Within MACE-MPA-0 (machine-learned potential), rhombohedral Lu<sub>2</sub>AsBi in R-3m, #166 (remark: without LO-TO splitting) is found to have a highest Γ-point phonon frequency of 170 cm-1.
Within PET-OMAD-S+D3(BJ) (machine-learned potential), 4H-SiC in P6<sub>3</sub>mc, #186 (+1.2% biaxial strain parallel to (0001)) (remark: without LO-TO splitting) is found to have a highest Γ-point phonon frequency of 903 cm-1. Experiment gives unstrained SiC (3-layer polytype, F-43m) a highest zone-centre phonon of 795 cm⁻¹ (Raman).
monoclinic Mg<sub>2</sub>GeSnO<sub>6</sub> in Cc, #9 (+0.5% biaxial strain parallel to (100)) was studied in PBE, where its hole conductivity effective mass (directional harmonic mean) equals 5.320 mₑ, its energy difference ΔE with respect to the unstrained lattice equals 0.179 meV atom⁻¹ and its mean in-plane stress σ<sub>∥</sub> (positive = tensile) equals 0.679 GPa.
hexagonal FePb<sub>3</sub>N<sub>3</sub> in P6<sub>3</sub>/m, #176 was studied in PBEsol, where its calculated band-gap energy equals 0.0 eV.
Within PBE, Ba2NbSnO6 in P4/mmm (-0.75% biaxial strain in the (001) plane) (remark: doubtful) is found to have a DOS within ~0.2 eV of E<sub>F</sub> of 0.256 states/eV per atom.
tetragonal Na<sub>4</sub>Cl<sub>3</sub>Br in P4/mmm, #123 (in the Ag<sub>4</sub>Cl<sub>3</sub>Br lattice) was studied in PW91, where its calculated band-gap energy equals 3.5 eV.
Within WC, orthorhombic CdCaAsI in Pmm2, #25 is found to have an atomic volume of 36 Å³/atom.
tetragonal Sb<sub>2</sub>S<sub>2</sub>Te in I4/mmm, #139 was studied in PBE+D3 (remark: doubtful: it includes the strain energy of another functional's geometry), where its formation energy from the elements equals 0.0 eV/atom.
Sc3GaN4 in R-3m was studied in r2SCAN, where its Debye temperature Θ<sub>D</sub> from the average sound velocity equals 761.5 K.
Within MACE-MPA-0 (machine-learned potential), Li2MgC2O6 in R-3 is found to have a formation energy from the elements of -2.1 eV/atom.
Within PBEsol, tetragonal FeLiP in P4/nmm, #129 (uniaxial [110] strain of +3%) is found to have a DOS within ~0.2 eV of E<sub>F</sub> of 0.507 states/eV per atom, an energy difference ΔE with respect to the unstrained lattice of 6.884 meV atom⁻¹ and a σ (uniaxial, tension positive) of 5.522 GPa.
Within PET-OMat-S (machine-learned potential), GeSi7 in P-43m (-2.25% biaxial strain in the (001) plane, other dimensions held) (remark: without LO-TO splitting) is found to have a highest Γ-point phonon frequency of 519 cm-1.
Within PBE, rhombohedral Al<sub>2</sub>AsSb in R3m, #160 (+2% biaxial strain parallel to (11-20)) is found to have an a-axis length of 4.279 Å, a c-axis length of 21.16 Å, a density ρ of 3.779 g/cm^3, a nearest-neighbor distance averaged over all atoms of 2.565 Å, a min. Sb–1NN distance of 2.648 Å and a maximum distance from Sb to its first-shell neighbors of 2.725 Å.
Within SevenNet-0 (machine-learned potential), trigonal ZrSr<sub>2</sub>GeS<sub>6</sub> in P-3m1, #164 is found to have a formation energy from the elements of -1.3 eV/atom.
trigonal Hg<sub>4</sub>Cd<sub>2</sub>S<sub>3</sub>Te<sub>3</sub> in P3m1, #156 was studied in PBEsol, where its formation energy from the elements equals -0.3 eV/atom.
Within PET-OMat-S (machine-learned potential), Al2PAs in Cm (+0.8% biaxial strain in the (001) plane) is found to have an energy difference ΔE with respect to the unstrained lattice of 1.509 meV atom⁻¹ and a mean in-plane stress σ<sub>∥</sub> (positive = tensile) of 1.323 GPa.